First-principles data

Y6WO12 in R-3, ε_[0001] = -1.2%, uniaxial by PET-MAD-S 1.6 (machine-learned potential) (remark: without LO-TO splitting) → top zone-centre optical mode 793 1/cm
Re2MoS5Te in Cm by BEEF-vdW → ΔE_f -0.42 eV/atom
Ca3Ga2O6 in I4/mmm, at p = 6 GPa by GW (G₀W₀@r2SCAN) → calculated bandgap energy 3.81 eV
Sc2SnP in Cmcm by HSE06 → Debye temperature from elastic constants 392.2 K
body-centered cubic V by r2SCAN → density 6.371 g cm⁻³, mean distance to the closest neighbouring atom 2.584 Å, a 2.983 Å, average distance from V to its 8 nearest neighbors 2.584 Å; vs measured: density = 6100 kg/m³ (at STP), a = 3.039 Å (bcc, 298 K)
Al4N3P in P-43m by PET-OMat-S (machine-learned potential) (remark: without LO-TO splitting) → top zone-centre optical mode 560 1/cm
Cd4MgSe2Te3 in Imm2 by PET-OMat-S (machine-learned potential) → ΔE_f -0.60 eV/atom
MgCdZnTe3 in Cm by r2SCAN+D3(BJ) → effective mass of electrons 0.14 mₑ
InSbO4 in C2/m by r2SCAN → ΔE_f -1.58 eV/atom
rhombohedral BaBiO3, ε_[0001] = +1.6%, uniaxial by r2SCAN (remark: without LO-TO splitting) → top zone-centre optical mode 511 1/cm; vs measured: unstrained BaBiO3 (monoclinic distorted perovskite, C2/m): highest zone-centre phonon = 570 cm⁻¹ (Raman scattering)
Ti4Co2Al3Ga3 in I4/mmm by HSE06 (remark: doubtful) → ΔE_f -0.44 eV/atom
Zr3S5Te in P3m1, at p = 1.5 GPa by r2SCAN+D3(BJ) → a 3.689 Å, lattice parameter c 17.59 Å, density 4.499 g cm⁻³, mean distance to the closest neighbouring atom 2.590 Å, shortest S–neighbor distance in the first coordination shell 2.520 Å, longest S bond length in the first coordination shell 2.569 Å
RuRh in P-6m2 by PBEsol → electron-phonon resistivity at 300 K 9.3 μΩ cm
Rh2AgGe in P4/mmm by PBEsol → ΔE_f -0.11 eV/atom
rock-salt LaO in Fm-3m, -3% biaxial strain in the (001) plane by PBEsol → basal-plane resistivity due to electron-phonon scattering at 300 K 12.57 μΩ cm, phonon contribution to the c-axis resistivity at 300 K 13.98 μΩ cm, EPC constant λ 0.546, mean free path l_e of conduction electrons at 300 K 6.864 nm; vs measured: unstrained LaO (Fm-3m): electron–phonon coupling constant = 0.68 (polycrystal, by McMillan's formula, McMillan equation); unstrained LaO (NaCl type, Fm-3m): resistivity = 270 μΩ cm (300 K)
WZ InP, +3% shear deformation between [11-20] and [0001] by PET-OMAD-S (machine-learned potential) → energy relative to the unstrained structure 1.941 meV/atom, σ_shear 0.803 GPa
ZnGa2SiN4 in I-42m, on the lattice of ZnGa2GeN4 by PBEsol → static dielectric constant 10.9
ZnLaSn in I4/mmm by MS-PBEl (remark: doubtful: the average over energy may be far from the value at the Fermi level itself, and can even change the other way) → N(E) within ~0.2 eV of E_F 0.463 states/eV per atom
YSi2 in P6/mmm by r2SCAN (remark: without LO-TO splitting) → top zone-centre optical mode 404 1/cm
In6P3BiSb2 in P3m1 by PBEsol (remark: without LO-TO splitting) → top zone-centre optical mode 303 1/cm
Cs2AuInH6 in Cm by r2SCAN (remark: without LO-TO splitting) → top zone-centre optical mode 2088 1/cm
CaGeF6 in Fm-3m, at p = 4 GPa by r2SCAN (remark: without LO-TO splitting) → top zone-centre optical mode 715 1/cm
PbSn3Se4 in Cmmm by r2SCAN-L → calculated bandgap energy 0.00 eV
GaIn4N5 in Imm2 by PET-OMat-S+D3(BJ) (machine-learned potential) → G_H 62.62 GPa, Hill-averaged Young's modulus 162.4 GPa, Poisson's ratio (Voigt–Reuss–Hill average) 0.297, Vickers hardness (empirical model) 9.456 GPa, polycrystalline longitudinal elastic wave velocity v_l 5.683 km s⁻¹, shear sound speed (polycrystalline) 3.056 km s⁻¹